Computed values

compound	symmetry	functional	volume [A^3/atom]	observed
SrZnGe	P63/mmc	DFT (r2SCAN)	24.4	-
Cu2ZrTeI4	I4	DFT-PBEsol	30.0	-
YZrGe	I4/mmm	DFT (r2SCAN)	23.0	-
scandium(III) chloride	R-3	rev-vdW-DF2	25.6	volume 26.11 Å³/atom (293 K, diffraction)
Na4Zn3Ni9O16	P-1	DFT (r2SCAN)	9.4	-
CuIn3P2S2	P-4m2	DFT (r2SCAN)	23.5	-
W2TcAlSi5	P4/nmm	DFT (r2SCAN)	13.4	-
mercury(I) monofluorophosphate	P1	vdW-DF3-opt2	17.9	Hg2PO3F (Ibam): volume 17.48 Å³/atom (298 K, diffraction)